Within revTPSS, a freestanding sheet of Zr3Se5S is found to have a calculated E_g^dir of 1.284 eV.
Within DFT-PBE, a freestanding sheet of BiSbS3 (ΔL/L_0 = +1.5% along the in-plane direction orthogonal to a shortest lattice vector, other dimensions clamped) is found to have an E_strain of 1.411 meV atom⁻¹ and an in-plane uniaxial stress (+ tensile, − compressive) of 1.100 N/m.
the gallium aluminum arsenide GaAl2As3 (I-4m2, #119) ((001) in-plane biaxial strain of +2%) was studied in DFT-PBE, where its E_strain equals 5.912 meV atom⁻¹ and its ⟨σ_∥⟩ (tension positive) equals 1.994 GPa.
Within DFT-PBEsol, NaAsNCl (R3m) is found to have a ΔE_f of -0.37 eV atom⁻¹.
ordered Nb0.5Ta0.5Al3 (C2/m, #12) ((001)-plane biaxial strain: +2%, cell clamped out of plane) was studied in DFT-PBEsol, where its N(E) within ~0.2 eV of E_F equals 0.152 states/eV per atom.
InGaNSb (Pmm2, #25) was studied in DFT (LDA), where its ΔE_f equals -0.02 eV atom⁻¹.
Within DFT-PBE, a freestanding sheet of MoSeTe (under an in-plane biaxial strain of +1.2%) is found to have a calculated bandgap of 1.04 eV.
Within PET-MAD-S 1.6 (machine-learned potential), Si4GeSn3 (R3m) is found to have a lowest Γ-point phonon frequency excluding acoustic modes (imaginary reported as negative) of 36.02 cm^-1.
BaCd2PAs (P4mm, #99) was studied in PET-MAD-S 1.6 (machine-learned potential) (remark: without LO-TO splitting), where its top zone-centre optical mode equals 269 cm^-1.
L21 LaAg2In ((110)-plane biaxial strain: +2.25%, cell clamped out of plane) was studied in LAK, where its N(E) within ~0.2 eV of E_F equals 0.351 states/eV per atom and its mean carrier speed at the Fermi energy equals 6.535 10⁵ m/s.
TlBiTeSe (C2/m, #12) was studied in AM05, where its calculated E_g^dir equals 0.347 eV.
the hafnium tin sulfide HfSnS4 (I2_12_12_1, #24) was studied in DFT (r2SCAN), where its ΔE_f equals -0.99 eV atom⁻¹.
Within PET-MAD-S 1.6 (machine-learned potential), the Ti-Ru-Al compound TiRu2Al (P4/mmm, #123) is found to have a volume per atom of 13.9 Å3/atom.
Ti3Ag (Pm-3m) was studied in EAM (force field), where its v_L (polycrystal) equals 4.949 km/s, its shear sound speed (polycrystalline) equals 2.310 km/s and its elastic Debye temperature θ_D equals 295.5 K.
Within PBE+U, the silver manganese chromium oxide Ag2MnCr3O8 (R3m, #160) is found to have a magnetization M of 0.93 μB/atom.
Within r²SCAN+rVV10, BP (P-6m2, #187) is found to have a volume per atom of 16.4 Å3/atom. Experimentally, BP (F-43m) has a volume of 11.68 Å³/atom (diffraction).